Calculated properties

Compound & Space group & System & measured & Method & Remark & Calculated lowest direct band-gap energy E_dir [eV] \\
\hline
SnO2 & I-42d & (1 1 0) facet, 8.3 Å thick film & SnO2 (P42/mnm): band gap = 3.6 eV (n-type) & HSE06@PBE & - & 3.122 \\
ordered Sb2Se0.5Te2.5 & P2/m & 2D sheet, 1 layer thick & - & PBE+D3(BJ) & - & 0.863 \\
CdHgSeTe & R3m & (11-20) facet, 8.9 Å thick film & - & HSEsol & - & 1.682 \\
AlTaO4 & I41md & (1 1 0) facet, 4.6 Å thick film & - & LAK & - & 4.409 \\
MgCdZn2O4 & Amm2 & - & - & PBE+D4 & - & 0.755 \\
ordered Hf0.5Zr0.5O2 & I41/a & - & - & HSE06@PBE & - & 6.279 \\
γ-CuCl & - & (1 1 0) facet, 17.3 Å thick film & bulk CuCl (zincblende, F-43m): band gap = 3.42 eV (4 K, exciton absorption series) & HSEsol & doubtful: the cells may differ in a second way, such as a distortion that only some of them made, so their differences needn't come from the stated change & 3.114 \\
InCl & Cmcm & (0 0 1) facet, 20.3 Å thick film & - & GLLB-SC & - & 2.698 \\
ordered Hf0.5Ti0.5O2 & Pmc21 & (1 1 0) facet, 10.7 Å thick film & - & HSE03 & - & 4.431 \\
SnGeSiN4 & - & film, in (100) orientation,, thickness ≈ 14 Å, indices referred to the ordered cell & - & DFT (PBEsol) & doubtful: the gap is so narrow that the bands may be crossed or inverted & 0.139 \\
ordered MoS1.5Te0.5 & Cm & 2D sheet, 1 layer thick & - & GLLB-SC & - & 2.057 \\
antifluorite Mg2Ge & - & (1 1 1) facet, 18.4 Å thick film & bulk Mg2Ge (antifluorite, Fm-3m): smallest direct gap = 1.64 eV (E0 transition at k = 0, tentative assignment, electroreflectance) & PW91 & - & 0.836 \\
insoluble anhydrite (CaSO4) & - & - & - & PBEsol0 & - & 9.242 \\
β-NaAlO2 & - & (0 1 0) facet, 10.6 Å thick film & - & HSE06@PBE & - & 4.681 \\
ordered GaTe0.5Se0.5 & P3m1 & 2D sheet, 1 layer thick & GaTe0.5Se0.5 (alloy, monoclinic, C2/m): band gap = 1.8 eV (nanostructure, photoluminescence) & HSE06@PBE & - & 1.926 \\
theta-Al2O3 & C2/m & - & Al2O3 (α, R-3c): band gap = 8.8 eV (300 K) & hybrid DFT (HSE06) & - & 6.670 \\
PbSe & Cmcm & sheet, 3 layers & bulk PbSe (rocksalt, Fm-3m): smallest direct gap = 0.29 eV (300 K) & HSE06@PBE & - & 1.435 \\
Bi2Te2Se & R-3m & - & band gap = 0.3 eV (kawazulite, rhombohedral tetradymite-type, single crystal, 295 K, infrared reflectance with Kramers-Kronig analysis) & PBE+D3 & doubtful: the gap is so narrow that the bands may be crossed or inverted & 0.052 \\
MgCd3Se2Te2 & P3m1 & - & - & DFT (PBEsol) & - & 0.335 \\
InAs & - & film, in (110) orientation,, film thickness ~9 Å & - & DFT (PBE) & - & 0.966 \\
WZ AlAs & - & (11-20) facet, 16.2 Å thick film & bulk AlAs (F-43m): smallest direct gap = 3.0 eV (300 K) & PBE0@PBE & - & 3.020 \\
YSc2N3 & Cmcm & (001) surface, 4.7 Å film & - & B3LYP & - & 2.149 \\
ordered Cd0.5Zn0.5Te & Pmn21 & (1 0 0) facet, 9.0 Å thick film & - & DFT (PBE) & - & 1.729 \\
ordered RuGe0.5Si0.5 & P21 & - & RuGe0.5Si0.5 (alloy, P213): band gap = 0.2 eV (electrical transport) & DFT (PBEsol) & - & 0.281 \\
bulk Janus 3R-MoSSe & - & - & - & hybrid DFT (HSE06) & - & 2.248 \\
Ga2BSbAs2 & P3m1 & (11-20) facet, 9.7 Å thick film & - & DFT (PBEsol) & - & 0.837 \\
Sc2In3AlN6 & C2/m & (0 1 0) facet, 14.4 Å thick film & - & DFT (PBEsol) & - & 0.414 \\
cubic ZnTe & - & (1 1 0) facet, 6.5 Å thick film & bulk ZnTe (F-43m): band gap = 2.39 eV (2 K) & hybrid DFT (HSE06) & - & 2.623 \\
Ga2AlAs2Sb & P3m1 & (11-20) facet, 8.2 Å thick film & - & DFT (PBEsol) & - & 1.190 \\
HfGeO4 & I41/a & - & - & HSE06@PBE & - & 5.940 \\
AlCl3 & C2/m & 2D sheet, 1 layer thick & - & optB88-vdW & - & 5.512 \\
CdHgSTe & P3m1 & (11-20) facet, 6.7 Å thick film & - & DFT (PBE) & - & 1.316 \\